Compound; Space group; System; Functional; Result; lab value
hexagonal KCrO2; P63/mmc, no. 194; -; r²SCAN+U; incompressibility 128 GPa; -
rhombohedral BaHf(BO3)2; R-3c, no. 167; -; PBE0; mean atomic volume 13.1 Å^3/atom; BaHf(BO3)2 (R3c): volume 13.00 Å³/atom (295 K, diffraction)
tetragonal MgHgSi2P4; I-4, no. 82; -; Boltzmann equation in r²SCAN; "coherence fraction κC/(κP + κC) at 300 K from r2SCAN BTE calculations 1.66 %; highest-to-lowest directional ratio of lattice thermal conductivity κl at 300 K obtained by solving the BTE with r2SCAN force constants 1.07; minimum over directions of the lattice thermal conductivity κl at 300 K from r2SCAN Boltzmann transport 6.90 W/(m·K); r2SCAN Boltzmann-equation mean phonon linewidth relative to frequency at 300 K 1.20 %; BTE-calculated mean phonon thermal conductivity κph at 300 K using the r²SCAN functional 7.24 W/(m·K)"; -
tetragonal CaZn11; I41/amd, no. 141; (411)-oriented surface; DFT (r2SCAN); E_surf 1.18 J/m²; -
trigonal TiVSnC; P-3m1, no. 164; -; the Boltzmann equation for a metal (r²SCAN, scaled by Ziman's formula, with PBEsol's spin-orbit correction); ρph(77 K) from Ziman's formula (r2SCAN, with any SOC correction) 2.23 uOhm cm; -
rhombohedral TlHoTe2; R-3m, no. 166; -; hybrid DFT (HSE06); maximum directional lattice thermal conductivity κ_lat at T = 300 K (BTE with HSE06 force constants) 0.90 W/(m·K); -
rhombohedral Hf4C3N; R-3m, no. 166; -; DFT (r2SCAN); mean atomic volume 12.3 Å^3/atom; -
Sr2Sc2(B2O5)(BO3)2; P-1; -; r²SCAN0; mean atomic volume 11.5 Å^3/atom; volume 11.60 Å³/atom (diffraction)
monoclinic Ti6C2N; C2/m, no. 12; -; DFT (r2SCAN); magnetization M 0.05 μ_B/atom; -
monoclinic BiSb3S6; P21/m, no. 11; plane: (-1 0 2), donors: 5, acceptors: 5, bias: 0.3; HSE06 with spin-orbit coupling, on the junction's k-mesh; theoretical SOC-included band gap of the junction's host crystal 1.24 eV; -
CsCl-type ScAu; -; -; DFT (r2SCAN); "elastic shear modulus 42 GPa; Young's modulus 113 GPa"; -
CuAu-ordered InGaSb2; P-4m2, no. 115; -; DFT (r2SCAN); "bandwidth of hyperbolic dispersion 0.00 eV; C* value in CIELAB colour space 2; lightness in CIE L*a*b* colour space 70; redness (a*) 1; CIELAB yellow-blue coordinate b* 1; flat-surface solar absorptance 59 %"; -
chalcopyrite MgSnAs2; -; -; rev-vdW-DF2; ΔHf -0.32 eV/atom; -
tetragonal AgMg2GaTe4; I-42m, no. 121; -; phonons at Γ and the response to a field (r²SCAN); "DC dielectric constant specified in the AMSET settings 9.0; effective polar phonon frequency in energy units 28 meV"; -
rhombohedral Hf2NiAl3; R-3m, no. 166; (11-20)-oriented surface; DFT (r2SCAN); work function φ 4.24 eV; -
Na4PbO4; P-1; -; hybrid DFT (HSE06); theoretical smallest direct gap 2.82 eV; -